Compound, Space group, System, observed, Method, Remark, Highest zone-center phonon [cm⁻¹]
TiAgGa2, "P4/mmm, No. 123", using the ZrAgGa2 cell parameters, -, PBEsol, without LO-TO splitting, 206
TaZrMo2P4, "Amm2, No. 38", -, -, PBEsol, without LO-TO splitting, 426
MgHfIr2, "Fm-3m, No. 225", -, -, PET-OMAD-S (machine-learned potential), without LO-TO splitting, 311
NiSi2, Fm-3m, +2.4% biaxial strain in the (111) plane, -, GFN1-xTB (tight binding), without LO-TO splitting, 203
lonsdaleite (carbon), "P63/mmc, No. 194", initially hexagonal diamond, "C (diamond, Fd-3m): highest zone-centre phonon = 1332 cm⁻¹ (single crystal, Raman)", r2SCAN+rVV10, without LO-TO splitting, 1329
Ru5Ni, "P-6m2, No. 187", uniaxial strain ε = +1.2% along [1-100], -, PET-OMat-S (machine-learned potential), without LO-TO splitting, 262
WAl5, "R32, No. 155", uniaxial strain ε = +1.2% along [1-100], -, HSE06, without LO-TO splitting, 410
Mo2IrSi3, "P4/mmm, No. 123", -, -, r²SCAN, without LO-TO splitting, 369
LaPdSn, "P63/mmc, No. 194", -, -, PET-MAD-S 1.6 (machine-learned potential), doubtful: it relaxed to a cell whose proportions differ from the given one's by over 8%; without LO-TO splitting, 173
L12 Ni3Ge, -, "(111) in-plane biaxial strain of -4.5%, no out-of-plane cell relaxation", -, HSE06, without LO-TO splitting, 377
Au2Ag8InSb, "C2/m, No. 12", P = 10 GPa, -, r²SCAN, without LO-TO splitting, 188
SnSe2 (stannic selenide), "R-3m, No. 166", -, -, rev-vdW-DF2, without LO-TO splitting, 232
Sc2ZrN2, R-3m, -, -, PBEsol, without LO-TO splitting, 525
InAlGa2P4, Amm2, on the lattice of InAlGa2As4, -, PBEsol, without LO-TO splitting, 353
Cr4Pd, "Fmmm, No. 69", -, -, r²SCAN, without LO-TO splitting, 306
1T-palladium disulfide, "P-3m1, No. 164", -, "PdS2 (Pbca): highest zone-centre phonon = 482 cm⁻¹ (film, 10 nm, polarized Raman)", r2SCAN+D3(BJ), without LO-TO splitting, 329
ordered Sr0.5Ba0.5O, "I41/amd, No. 141", -, -, PBEsol, without LO-TO splitting, 292
InAlPAs, Pmm2, "+1.5% uniaxial strain along [001], other dimensions held", -, HSE06, without LO-TO splitting, 414
Na2BaSrBi2, "P-4m2, No. 115", -, -, PBEsol, without LO-TO splitting, 155
inverse spinel dizinc stannate, "Imma, No. 74", -, "Zn2SnO4 (inverse spinel, Fd-3m): highest zone-centre phonon = 667 cm⁻¹ (ceramic, 300 K, Raman spectroscopy)", PBEsol, without LO-TO splitting, 623
Ag3AuSe2, R-3m, -, -, MACE-MPA-0 (machine-learned potential), without LO-TO splitting, 257
CsPbBr3, Cmcm, "+3.6% biaxial strain in the (010) plane, other dimensions held", -, r²SCAN, without LO-TO splitting, 125
Sr2HfSe4, "I4/mmm, No. 139", -, -, r²SCAN, without LO-TO splitting, 251
MgRuGa, "Pmmm, No. 47", -, -, HISS, without LO-TO splitting, 313